DFT results

crystal  symmetry  system  theory  remark  result  experimental value
cubic intermetallic LiMgPdSn  F-43m  -  revTPSS  -  atomic volume 16.6 Å³/atom  volume = 16.54 Å³/atom (diffraction)
trigonal niobium tungsten vanadium carbide NbW3VC5  P3m1  -  hybrid DFT (HSE06)  -  electronic density of states near the Fermi level (within about 0.2 eV) 0.366 states/eV per atom  -
YTi2  R-3m  on the lattice of YSc2  hybrid DFT (HSE06)  -  electronic density of states near the Fermi level (within about 0.2 eV) 0.946 states/eV per atom; Fermi velocity averaged over the Fermi surface 2.458 10⁵ m/s  -
hexagonal rubidium beryllium phosphide RbBeP  P6_3/mmc  -  DFT-PBEsol  -  second-order elastic constant C13 8.57 GPa; second-order elastic constant C33 86.46 GPa; second-order elastic constant C44 21.44 GPa; Poisson's ratio (Hill) 0.201; speed of sound (longitudinal, polycrystalline) 5.401 km/s; transverse sound velocity v_t of the polycrystalline aggregate 3.305 km/s  -
rock salt CsF  Fm-3m  -  DFT-PBEsol  -  harmonic mean of the directional hole effective masses 1.819 mₑ  -
tetragonal scandium zirconium titanium phosphide ScZrTi2P2  I4mm  -  DFT (r2SCAN)  -  room-temperature resistivity 31.3 uOhm cm  -
trigonal Al4AsSb3  P3m1  -  DFT-PBEsol  -  atomic volume 27.5 Å³/atom  -
MAX-phase V2GaC  -  -  HSE12s  -  electronic density of states near the Fermi level (within about 0.2 eV) 0.473 states/eV per atom  -
orthorhombic intermetallic Sr2Au  Pnnm  ε_biax = +1.2% in the (010) plane  r2SCAN+SOC  -  electronic density of states near the Fermi level (within about 0.2 eV) 0.599 states/eV per atom; strain-induced change in total energy 1.018 meV per atom; mean in-plane stress (negative in compression) 0.312 GPa  -
rhombohedral Al5AsSb4  R3m  -  DFT (r2SCAN)  -  atomic volume 28.1 Å³/atom  -
LiBeAs  P63mc  -  AM05  -  atomic volume 13.2 Å³/atom  LiBeAs (P4/nmm): volume = 14.57 Å³/atom (diffraction)
tetragonal hafnium gallium nitride Hf5GaN4  I4/m  P = 6 GPa  optB88-vdW  -  electronic density of states near the Fermi level (within about 0.2 eV) 0.305 states/eV per atom  -
tetragonal gallium aluminum antimonide Ga2Al3Sb5  I-4m2  -  HISS  -  calculated energy gap 1.70 eV  -
rhombohedral magnesium zinc oxide MgZnO2  R-3m  -  DFT-PBEsol  -  lowest Γ-point phonon frequency excluding acoustic modes (imaginary reported as negative) 164.4 cm⁻¹; Tr(κ_L)/3 at 300 K 10.83 W/m·K; κ_L (⊥ c, 300 K) 11.60 W/m·K; lattice thermal conductivity κ_L along c at 300 K 9.276 W/m·K; mean κ_lat of the monoisotopic crystal at T = 300 K 11.11 W/m·K  -
rhombohedral intermetallic Ba2Ni2In  R-3m  P = 1 GPa  DFT-PBEsol  -  lowest Γ-point phonon frequency excluding acoustic modes (imaginary reported as negative) 34.12 cm⁻¹  -
MgGa2Se4  R-3m  on the lattice of MgAl2Se4  HSE06+D3  -  ⟨d_NN⟩ 2.403 Å; avg. NN distance at the Ga site (4 neighbors) 2.437 Å  -
hexagonal intermetallic ZrAuZn4  P6/mmm  ε_biax = +0.8% in the (11-20) plane  DFT (r2SCAN)  -  electronic density of states near the Fermi level (within about 0.2 eV) 0.387 states/eV per atom; strain-induced change in total energy 1.422 meV per atom; mean in-plane stress (negative in compression) 1.680 GPa  -
rhombohedral gold iridium sulfide AuIrS2  R-3m  [0001] axis strained uniaxially by -1%  RS-DDH  -  calculated energy gap 1.72 eV  -
K  Im-3m  -2% biaxial strain in the (001) plane  DFT (r2SCAN)  -  atomic volume 75.7 Å³/atom  unstrained K (Im-3m): volume = 75.62 Å³/atom (diffraction)
rhombohedral B7P2As3Sb2  R3m  -  DFT-PBEsol  doubtful  lattice thermal conductivity κ_L along c at 300 K 51.04 W/m·K  -
tetragonal intermetallic ZrAuCd2  P4/mmm  fixed ZrAuIn2 cell  DFT (r2SCAN)  -  lowest Γ-point phonon frequency excluding acoustic modes (imaginary reported as negative) 44.42 cm⁻¹  -
Mg2V2O7  C2/m  -1.5% biaxial strain in the (100) plane  r2SCAN+D3(BJ)  without LO-TO splitting  highest-frequency Γ mode without LO–TO splitting 952 cm⁻¹  -
orthorhombic titanium tantalum boride TiTaB2  Amm2  -  DFT-PBEsol  -  lowest Γ-point phonon frequency excluding acoustic modes (imaginary reported as negative) 256.0 cm⁻¹; total EPC strength λ 0.283; conduction-electron mean free path at 300 K 9.955 nm  -
Ca4PCl5  C2/m  +2% uniaxial strain along [100]  DFT-PBEsol  -  strain-induced change in total energy 2.017 meV per atom; σ_uniaxial (tensile > 0) 1.169 GPa  -